DFT results

CdSn4S5 (cadmium tin sulfide) (space group I4/mmm), biaxially strained by +1.5% in the (001) plane by PBEsol => mean atomic volume 23.7 Å3/atom
TaMoN (tantalum molybdenum nitride) (space group P4/nmm), ε_[100] = -0.8%, uniaxial by PET-MAD-S 1.6 (machine-learned potential) => mean atomic volume 12.3 Å3/atom [experimental value: unstrained TaMoN (P4/nmm): volume 12.34 Å³/atom (diffraction)]
CeTi2Sn2Sb (cerium titanium tin antimonide) (space group P4mm) by PBE => mean atomic volume 25.7 Å3/atom
ordered Sn0.125Ge0.875 (space group Cm) by PBEsol => mean atomic volume 24.2 Å3/atom
LaTeCl (space group P4/nmm), -2.4% uniaxial strain along [110] by SCAN => mean atomic volume 28.3 Å3/atom
ordered W0.5Mo0.5STe (space group P3m1), under 4 GPa pressure by rev-vdW-DF2 => mean atomic volume 20.0 Å3/atom
GePtSTe (space group R3m) by PBEsol => mean atomic volume 19.6 Å3/atom
CoCuAl (space group Pm), at 7.5 GPa by SevenNet-l3i5 (machine-learned potential) => mean atomic volume 11.6 Å3/atom
ZrWN2 (zirconium tungsten nitride) (space group R-3m) by PET-OMat-S (machine-learned potential) => mean atomic volume 11.1 Å3/atom
Ni2AgCuAl2 (space group Amm2), +3.6% biaxial strain in the (001) plane by EAM (force field) (remark: doubtful: it relaxed to a cell whose proportions differ from the given one's by over 8%) => mean atomic volume 17.2 Å3/atom
BaAl2ZrO6 (barium aluminum zirconium oxide) (space group P4/mmm) by PBEsol => mean atomic volume 10.5 Å3/atom
ordered AlP0.25As0.5Sb0.25 (space group Pm), ε_[001] = +2.4%, uniaxial by GFN1-xTB (tight binding) => mean atomic volume 22.5 Å3/atom